{"compound": "monoclinic Al3B5N8", "space_group": "Cm, No. 8", "system": "[100] axis strained uniaxially by +1%", "method": "r2SCAN", "remark": "doubtful", "hole conductivity effective mass (directional harmonic mean) [mₑ]": 0.699}
{"compound": "orthorhombic LaHfNO2", "space_group": "Pmma, No. 51", "system": "6 GPa", "method": "revTPSS", "hole conductivity effective mass (directional harmonic mean) [mₑ]": 0.566}
{"compound": "orthorhombic K2CoGaF7", "space_group": "Imma, No. 74", "method": "r2SCAN", "max. atomic spin moment ms [Bohr magnetons]": 2.780}
{"compound": "β-Fe2PO5", "system": "+1.6% axial strain along [001] at fixed cross-section", "method": "PBEsol", "total magnetic moment per atom [Bohr magnetons per atom]": 0.00}
{"compound": "cubic CuRuCoNi", "space_group": "F-43m, No. 216", "method": "r2SCAN", "total magnetic moment per atom [Bohr magnetons per atom]": 1.09}
{"compound": "orthorhombic Pb2TiVS6", "space_group": "Pmm2, No. 25", "method": "r2SCAN", "total magnetic moment per atom [Bohr magnetons per atom]": 0.10}
{"compound": "rhombohedral ordered AlP0.5As0.5", "space_group": "R3m, No. 160", "system": "ε_biax = +1.5% in the (0001) plane", "method": "RPBE", "volume [Å³/atom]": 23.2}
{"compound": "rhombohedral ordered Hf0.5Zr0.5C", "space_group": "R-3m, No. 166", "system": "ε_biax = -0.5% in the (0001) plane", "method": "PBEsol", "relative change in the (0001) interplanar spacing [%]": 0.291}
{"compound": "trigonal Ag2Pd7Sn3", "space_group": "P3m1, No. 156", "system": "lattice fixed to that of Ag2Cu7Sn3", "method": "PBEsol", "computed electronic band gap [eV]": 0.00}
{"compound": "CoNi2Al", "space_group": "R-3m", "method": "PBEsol", "density of states within about 0.2 eV of the Fermi energy [states/eV per atom]": 0.946, "average band velocity magnitude at EF [10⁵ m/s]": 2.941, "near-EF spin polarization [%]": -43.77, "max. atomic spin moment ms [Bohr magnetons]": 1.638}
{"compound": "ε-GaTe", "experiment": "GaTe (C2/m): formation enthalpy = -78 kJ/mol (298 K, calorimetry)", "method": "PET-OMat-S (machine-learned potential)", "remark": "doubtful: it includes the strain energy of another functional's geometry", "E_f [eV/atom]": -0.36}
{"compound": "CaLaAuSi3", "space_group": "Amm2", "method": "rSCAN", "remark": "doubtful: it includes the strain energy of another functional's geometry", "E_f [eV/atom]": -0.71}
{"compound": "orthorhombic W3Mo3PtAg", "space_group": "Pmmm, No. 47", "method": "r2SCAN+SOC", "computed electronic band gap [eV]": 0.00}
{"compound": "monoclinic HfSi2GeO8", "space_group": "Cm, No. 8", "method": "AM05", "hole conductivity effective mass (directional harmonic mean) [mₑ]": 4.308}
{"compound": "monoclinic ScInGa2O6", "space_group": "Cm, No. 8", "method": "GW (G₀W₀@PBE)", "computed electronic band gap [eV]": 3.32}
{"compound": "tetragonal ordered In0.5Al0.5Sb", "space_group": "P-4m2, No. 115", "system": "(110) in-plane biaxial strain of +2%, no out-of-plane cell relaxation", "method": "B3LYP", "computed electronic band gap [eV]": 1.26}
{"compound": "trigonal IrCo2Ag", "space_group": "P3m1, No. 156", "method": "LDA", "total magnetic moment per atom [Bohr magnetons per atom]": 0.88}
{"compound": "BiAsSeTe2", "system": "nanosheet, lattice fixed to that of BiInSeTe2", "method": "r2SCAN", "remark": "doubtful", "electron affinity χ [eV]": 4.95}
{"compound": "tetragonal Ba2CoNbO6", "space_group": "P4/mmm, No. 123", "method": "MACE-MPA-0 (machine-learned potential)", "single-crystal elastic constant C44 [GPa]": 69.05}
{"compound": "trigonal YAgMn3O8", "space_group": "P3m1, No. 156", "method": "PBE+U", "lattice parameter a [Å]": 5.802, "unit cell dimension c [Å]": 5.385}
{"compound": "orthorhombic Ge", "space_group": "Cmcm, No. 63", "experiment": "Ge (Fd-3m): shear modulus = 56.46 GPa, Young's modulus = 129 GPa, microindentation hardness = 7.8 GPa, transverse speed of sound = 3.26 km/s; Ge (cubic, Fd-3m): Poisson's ratio = 0.278, longitudinal speed of sound = 5.295 km/s (0 K)", "method": "Tersoff (force field)", "Hill-averaged shear modulus GH [GPa]": 32.22, "Hill-averaged Young's modulus [GPa]": 82.52, "VRH Poisson's ratio": 0.280, "Vickers hardness predicted by an empirical model [GPa]": 4.866, "longitudinal sound velocity vl (polycrystalline) [km/s]": 4.682, "isotropic aggregate VS [km/s]": 2.586}
{"compound": "orthorhombic Pd3Nb2Se8", "space_group": "Pbam, No. 55", "system": "(010) in-plane biaxial strain of -3.6%, no out-of-plane cell relaxation", "method": "PBE", "remark": "doubtful: the gap is so narrow that the bands may be inverted", "hole conductivity effective mass (directional harmonic mean) [mₑ]": 1.136}
{"compound": "SrPbHf2O6", "space_group": "P4/mmm", "method": "LAK", "remark": "doubtful: it includes the strain energy of another functional's geometry", "E_f [eV/atom]": -3.32}
{"compound": "KI", "space_group": "Fm-3m", "experiment": "volume = 43.78 Å³/atom (diffraction)", "method": "PBE", "volume [Å³/atom]": 46.3}